| formula | symmetry | system | functional | remark | result | measured |
|---|---|---|---|---|---|---|
| tetragonal Fe4Ni3Pt | P4/mmm | - | PET-OMat-S (machine-learned potential) | - | formation energy -0.1 eV/atom | - |
| rhombohedral GaO3Sc | R3c | lattice parameters set to InGaO3 values | PET-OMAD-S (machine-learned potential) | without LO-TO splitting | maximum zone-center phonon frequency (no LO-TO splitting) 595 cm⁻¹ | - |
| trigonal GeO8Si3 | P3 | - | PBEsol | - | a-axis length 5.084 Å; c lattice constant 8.753 Å; ρ 2.415 g/cc; average nearest-neighbor distance 1.626 Å | - |
| orthorhombic O3PbZr | Amm2 | (001) plane strained biaxially by +2.4% | LDA | - | calculated band gap 2.5 eV | - |
| chalcopyrite As2CdSn | I-42d | - | PET-OMAD-S (machine-learned potential) | - | bulk elastic modulus 54 GPa | - |
| corundum-type In2O3 | R-3c | (0001) plane strained biaxially by -1.5% | PBEsol | - | strain energy per atom 5.972 meV/atom; mean biaxial stress (tension positive) -4.733 GPa | - |
| rhombohedral CeIr3 | R-3m | - | PBEsol | - | mean atomic volume 17 Å³ per atom | volume = 17.65 Å³/atom (diffraction) |
| monoclinic Cl8ScTa | P2 | - | PBE+D3(BJ) | - | formation energy -1.7 eV/atom | - |
| tetragonal GeTa | I41md | - | WC | - | D(E) averaged from about 0.2 eV below to about 0.2 eV above E_F 0.884 states/eV per atom; avg. Fermi velocity v_F 2.307 10⁵ m/s | - |
| orthorhombic CCu3Se | Amm2 | - | PBE | - | mean atomic volume 13 Å³ per atom | - |
| trigonal Mn2Te3Zn | P-3m1 | uniaxially strained by -1.5% along [0001] | LDA | - | calculated band gap 0.0 eV | - |
| orthorhombic Ba2O6SnTi | Pmm2 | (001) plane strained biaxially by +1% | PBE | - | mean atomic volume 14 Å³ per atom | - |
| rhombohedral MgO2Zn | R-3m | (0001) plane strained biaxially by +2.25% | LDA (VWN) | - | direction-averaged hole mass m_h (harmonic mean) 1.197 m_0 | - |
| GeBiSbTe4 | R3m | +2% biaxial strain in the (0001) plane, other dimensions held | PBEsol | - | average nearest-neighbor distance 3.021 Å; shortest Te–neighbor distance in the first coordination shell 2.905 Å; distance from Te to its farthest first-shell neighbor 3.457 Å | - |
| MgHgSeTe | R3m | -1.5% uniaxial strain along [1-100] | PBEsol | - | minimum optical phonon frequency ω_min at the Γ point (imaginary modes negative) 28.61 cm⁻¹ | - |
| Sn2SSe | Pmn21 | - | GW (G₀W₀@PBE) | - | calculated band gap 0.8 eV | - |
| Heusler Ag2InLi | - | - | PET-MAD-S 1.6 (machine-learned potential) | - | mean atomic volume 18 Å³ per atom | volume = 17.72 Å³/atom (diffraction) |
| trigonal PtS2 | P-3m1 | - | LDA | without LO-TO splitting | maximum zone-center phonon frequency (no LO-TO splitting) 330 cm⁻¹ | PtS2 (P-3m1): highest zone-centre phonon = 343 cm⁻¹ (film, Raman) |
| 3R-TaS2 | R3m | - | PBE+D3(BJ) | - | D(E) averaged from about 0.2 eV below to about 0.2 eV above E_F 0.729 states/eV per atom; avg. Fermi velocity v_F 2.785 10⁵ m/s | - |
| trigonal Al2CdO6Sn | P-3m1 | under biaxial strain of +1.5% in the (0001) plane, other dimensions fixed | r²SCAN+D3(BJ) | - | average nearest-neighbor distance 1.917 Å; shortest Al–neighbor distance in the first coordination shell 1.699 Å; distance from Al to its farthest first-shell neighbor 1.909 Å | - |
| cubic Cl6Cs2NaY | Fm-3m | lattice parameters set to Cs2NaLaCl6 values | PBEsol | - | calculated minimum vertical band gap 5.066 eV | - |
| SnGeSi2O8 | P2/m | +1.5% biaxial strain in the (001) plane, other dimensions held | LDA | - | direction-averaged hole mass m_h (harmonic mean) 1.345 m_0 | - |
| monoclinic Mn5O8 | C2/m | - | PBEsol | doubtful: this method may have relaxed the cell to another structure than the given one | a-axis length 9.566 Å; length of lattice vector b 5.658 Å; c lattice constant 4.857 Å; ρ 5.152 g/cc; average nearest-neighbor distance 1.886 Å; angle β between the conventional lattice vectors a and c 99.16 deg | a = 10.325 Å (9 K, neutron powder diffraction, on the paper's own axes), density = 4.85 g/cm³ (monoclinic, 293 K) |
| tetragonal Mn5Pt2Re | P4/mmm | (001) plane strained biaxially by -3% | LDA | - | net magnetic moment μ 0.3 μB/atom | - |